First-principles data

Cd3Ga2SnO8 (Cm), +2% biaxial strain in the (100) plane by DFT (PBE) → computed smallest direct gap 0.435 eV
matlockite-type BaFBr, uniaxial [110] strain of -1.2% by hybrid DFT (HSE06) → computed smallest direct gap 5.992 eV [experiment: unstrained BaFBr (P4/nmm): band gap 8.3 eV (excitation spectrum threshold)]
W3MoO12 (P4), (001)-plane biaxial strain: +0.75% by DFT (PBE) → computed smallest direct gap 0.240 eV
TaNbO5 (Pmn21), (001)-plane biaxial strain: +2.4% by HSE06@PBE → computed smallest direct gap 4.909 eV
Sb2O3 (Fd-3m) by HSE06@PBE → computed smallest direct gap 4.212 eV [experiment: Sb2O3 (orthorhombic, Pccn): optical gap 3.3 eV]
TiSiO4 (C2), (001)-plane biaxial strain: +1% by DFT (PBE) → computed smallest direct gap 3.860 eV
LiZnSbS4 (I-4), under 0.5 GPa by DFT (PBE) → computed smallest direct gap 1.800 eV
BaTiO3 (I4/m), +2% biaxial strain parallel to (001), zero out-of-plane strain by GLLB-SC → computed smallest direct gap 4.943 eV [experiment: unstrained BaTiO3 (P4mm): smallest direct gap 3.05 eV (298 K, optical absorption)]
Hg2ZnTe3 (C2), +2% biaxial strain parallel to (001), zero out-of-plane strain by PBE0@PBE → computed smallest direct gap 1.981 eV
GaAlN2 (P3m1) by mBJ → computed smallest direct gap 3.776 eV
BaSrHfTiO6 (P4/nmm), -2.25% biaxial strain parallel to (001), zero out-of-plane strain by hybrid DFT (HSE06) → computed smallest direct gap 3.432 eV
LaBiAl2O6 (I-42m) by hybrid DFT (HSE06) → computed smallest direct gap 3.919 eV
In2PAs (P-4m2), (110)-plane biaxial strain: -0.8% by PBE0 → computed smallest direct gap 1.444 eV
α-Ga2O3 (R-3c), ε = +2.4% along [0001], all other strain components zero by DFT (PBE) → computed smallest direct gap 2.300 eV [experiment: unstrained Ga2O3 (α (corundum), R-3c): smallest direct gap 5.3 eV]
YLuTa2O8 (C2), ε = +3% along [010], all other strain components zero by PBE0@PBE → computed smallest direct gap 6.913 eV
CuPt-ordered Ga2PAs (R3m), (11-20)-plane biaxial strain: +1.5% by HSE06@PBE → computed smallest direct gap 1.526 eV [experiment: GaP0.5As0.5 (alloy, F-43m): smallest direct gap 2.04 eV (polycrystal, 1e+17 carriers per cm³, 300 K, electroreflectance)]